Calculated properties

trigonal GeSb4Te7, -2.4% biaxial strain in the (0001) plane
functional: rVV10
remark: without LO-TO splitting
highest-frequency Γ mode without LO–TO splitting: 167 1/cm

In2Ga2Se3Te [No. 156]
functional: SevenNet-0+D3(BJ) (machine-learned potential)
elastic stiffness coefficient c44: 5.82 GPa

MgZnF4 [I41/a]
functional: PET-OMat-S (machine-learned potential)
V/N: 11.6 Å^3/atom

Pb3MgSnS5 [I4mm], on the lattice of Pb3CdSnS5
functional: DFT (PBEsol)
m_h* (harmonic average over directions): 0.201 m_0

MnZnSn2O6 [No. 146]
functional: DFT (PBE)
remark: doubtful
DOS within ~0.2 eV of E_F: 0.057 states/eV per atom
spin polarization near E_F: 81.76 %

TiTaNb2N4 [No. 123]
functional: optB86b-vdW
V/N: 10.5 Å^3/atom

β′-AgZn [No. 221]
functional: DFT (PBE)
V/N: 16.1 Å^3/atom
measured: volume = 15.72 Å³/atom (diffraction)

KLaTi2O6 [No. 123]
functional: DFT (PBE)
V/N: 12.2 Å^3/atom

modderite (CoAs), +3% biaxial strain in the (001) plane
functional: DFT (PBE)
cell length a: 5.423 Å
cell parameter along the b axis: 3.599 Å
unit-cell parameter c: 5.677 Å
theoretical density: 8.024 g/cc
nearest-neighbor distance averaged over all atoms: 2.320 Å
shortest center-to-vertex distance in the As coordination polyhedron: 2.320 Å
measured: CoAs (Pnma): a = 5.282, b = 3.488, c = 5.865 Å (powder X-ray diffraction, on the paper's own axes); unstrained CoAs (orthorhombic, Pnma): density = 8.22 g/cm³ (298 K)

HfTi3NbN5 [No. 160], -0.5% biaxial strain in the (0001) plane
functional: DFT (PBE)
cell length a: 3.059 Å
unit-cell parameter c: 37.83 Å
theoretical density: 7.883 g/cc
nearest-neighbor distance averaged over all atoms: 2.153 Å
shortest center-to-vertex distance in the Hf coordination polyhedron: 2.213 Å
maximum first-shell Hf–neighbour separation r_max: 2.216 Å

TaNbC2 [Cm]
functional: DFT (PBEsol)
shortest center-to-vertex distance in the C coordination polyhedron: 2.209 Å
maximum first-shell C–neighbour separation r_max: 2.237 Å

Sc2AlN3 [I-4m2]
functional: DFT-LDA
remark: without LO-TO splitting
highest-frequency Γ mode without LO–TO splitting: 715 1/cm

BiSbSeTe2, two-dimensional crystal, +3% uniaxial strain along a shortest lattice vector
functional: DFT (PBEsol)
remark: doubtful
m_h* (harmonic average over directions): 0.602 m_0

PtSe2, two-dimensional crystal, +4.8% biaxial strain in its plane
functional: GFN1-xTB (tight binding)
energy relative to the unstrained structure: 38.74 meV per atom
mean in-plane 2D stress (positive = tensile): 3.010 N/m

MgPbO2, two-dimensional crystal
functional: DFT-LDA
remark: doubtful; without LO-TO splitting
highest-frequency Γ mode without LO–TO splitting: 601 1/cm

CsSnClI2 [P4/mmm], at 4 GPa
functional: PET-OMAD-S (machine-learned potential)
V/N: 35.7 Å^3/atom